compound & symmetry & case & theory & result \\
\hline
Na₂FeAlO₄ & I4̄, tetragonal & - & r²SCAN+U & shear modulus G 32 GPa; Young's modulus of elasticity 84 GPa \\
S & P3₂21, trigonal & - & r²SCAN+rVV10 & net magnetic moment μ 0.00 μB per atom \\
Ca₈Mo₇O₂₈(BO₃) & P1, triclinic & - & r²SCAN+U & volumetric mass density 4.04 g/cc; E_hull (compound itself excluded from the hull) 43 meV per atom \\
InAsO4 & Pbcn & - & r²SCAN+rVV10 & DOS effective mass of electrons m_de 0.24 m_e; hole DOS mass 7.84 m_e; closest approach in energy of the next band to the lowest conduction band in the vicinity of the CBM 1.98 eV; smallest principal value of the conduction-band effective mass tensor 0.24 m_e; maximum directional electron effective mass 0.27 m_e; magnitude of the exchange splitting of the conduction band edge 0.00 eV \\
AgAl₅Te₂Se₆ & C2, monoclinic & - & r²SCAN+rVV10 & net magnetic moment μ 0.00 μB per atom \\
YAlF₆ & R3̄, rhombohedral & - & DFT-r2SCAN & V/N 14.5 Å3/atom \\
SrPb₄Bi₅Cu₅O₁₀Se₅ & P4/n, tetragonal & - & r²SCAN+rVV10 & bulk elastic modulus 53 GPa \\
YbBe₁₁Se₁₂ & P3̄1m, trigonal & - & DFT-HSE06 & enthalpy of formation -0.47 eV atom⁻¹ \\
RuTa2O6 & P42/mnm & (110) surface & DFT-r2SCAN & surface energy γ 1.43 J/m^2 \\
In5Zr5Nb4N6 & P3m1 & - & DFT-r2SCAN & volumetric mass density 7.91 g/cc; E_hull (compound itself excluded from the hull) 102 meV per atom; energy of cohesion 5.83 eV atom⁻¹; density of states at the Fermi energy 0.33 per eV per atom \\
InW₃Re₃S₈ & R3, rhombohedral & - & r²SCAN+rVV10 & V/N 18.7 Å3/atom \\
MgAl₇Mo₈O₂₄ & P1, triclinic & - & r²SCAN+U & enthalpy of formation -2.53 eV atom⁻¹ \\
Ag₂CdSiSe₃S & Cm, monoclinic & - & HSEsol & V/N 24.0 Å3/atom \\
KTaO₂ & P6₃/mmc, hexagonal & - & HSEsol & enthalpy of formation -2.24 eV atom⁻¹ \\
Ti₃TaSi₄(210) & Pm, monoclinic & slab: large & the study of adsorption in BEEF-vdW (on RPBE's structures) & σ_BEEF-vdW(ΔE_ads(H)) 0.06 eV \\
Sc₃CoGa₂ & P4/mmm, tetragonal & - & DFT-r2SCAN & V/N 17.7 Å3/atom \\
BaTa4O11 & P6322 & - & DFT-r2SCAN & V/N 13.5 Å3/atom \\
PdSeO3 & P21/m & - & HSE06+D3 & enthalpy of formation -0.61 eV atom⁻¹ \\
FeCoSi₂(110) & Fm3̄m, cubic & - & RPBE & energy of hydrogen adsorption with the revised Perdew–Burke–Ernzerhof (RPBE) functional 0.04 eV \\
CaAcAlHfO₆ & Pc, monoclinic & - & DFT-r2SCAN & volumetric mass density 7.73 g/cc; E_hull (compound itself excluded from the hull) 44 meV per atom; energy of cohesion 6.85 eV atom⁻¹ \\
V13S16 & P-1 & - & DFT-r2SCAN & largest site-resolved magnetic moment 2.16 μ_B; volume magnetization μ_0M 0.00 T \\
Hf₄TiC₄N & C2/m, monoclinic & - & DFT-r2SCAN & V/N 11.9 Å3/atom \\
Be2BPN4 & I-42m & (102) surface & DFT-r2SCAN & surface energy γ 2.49 J/m^2 \\
Hf4TlC2Bi3 & Amm2 & - & DFT-r2SCAN & V/N 22.1 Å3/atom \\
Nb₃N(010) & Pnma, orthorhombic & - & DFT-r2SCAN & surface energy γ 2.52 J/m^2 \\
Cs2RbLuH6 & Fm-3m & - & an estimate of Ce³⁺'s light (PBEsol ΔSCF and a learned potential's force constants, scaled to measurement) & estimated Ce³⁺ 5d–4f photoluminescence (PL) energy 1.99 eV \\
ZrTa₅C₅(101) & C2/m, monoclinic & - & DFT-r2SCAN & work function Φ 3.64 eV \\
MnSc5Nb6O24 & P-1 & - & DFT-HSE06 & calculated band-gap energy 3.10 eV \\
In8W7Se14S8 & R3 & - & DFT-r2SCAN & calculated band-gap energy 0.71 eV \\
TiMn₆Al₅ & Immm, orthorhombic & - & DFT-r2SCAN & net magnetic moment μ 1.52 μB per atom \\
W₄Re₄Si₁₆H & Pmm2, orthorhombic & spin-paired calculation & DFT-r2SCAN & volumetric mass density 9.96 g/cc; energy of cohesion 5.72 eV atom⁻¹; density of states at the Fermi energy 0.339 per eV per atom \\
K₁₆Cd₈OTe₁₅(010) & Pmn2₁, orthorhombic & - & DFT-r2SCAN & E_ad (intact H₂, r2SCAN) -0.12 eV \\